First-principles data

| crystal | symmetry | case | theory | calculated E$_{gap}$ [eV] | measured |
|---|---|---|---|---|---|
| hexagonal potassium silver zinc sulfide (KAg$_3$ZnS$_3$) | P$\bar{6}$c2 | - | HSE | 1.7 | - |
| orthorhombic lithium scandium indium bromide (Li$_2$ScInBr$_6$) | Cmc2$_1$ | - | r²SCAN+rVV10 | 1.6 | - |
| orthorhombic Ba$_3$SiTeS$_4$ | Pnma | - | HSEsol | 3.5 | - |
| hexagonal cesium yttrium telluride (CsYTe$_2$) | P6$_3$/mmc | start: r²SCAN | GW (G₀W₀@r²SCAN) | 2.6 | - |
| rhombohedral tungsten sulfoselenide | R3m | - | HSE | 1.3 | WSeS (P3m1): optical gap = 1.9 eV (film, 1 layer, 0 K, photoluminescence) |
| rhombohedral PbS$_2$O$_6$ | R$\bar{3}$ | - | HSE | 5.2 | - |
| CrRuAs | Pnma | - | r²SCAN | 0.0 | - |
| orthorhombic aluminium oxychloride | Pmmn | - | HSE | 7.3 | - |
| hexagonal barium zinc tungstate | P6$_3$mc | - | HSE | 4.7 | - |
| hexagonal yttrium oxysulphide | - | - | DD-RSH-CAM with spin-orbit coupling | 4.8 | band gap = 4.7 eV |
| ZrBrCl | P63mc | - | r²SCAN+rVV10 | 0.9 | - |
| triclinic Mn$_3$SbO$_6$ | P1 | - | r²SCAN+U | 0.8 | - |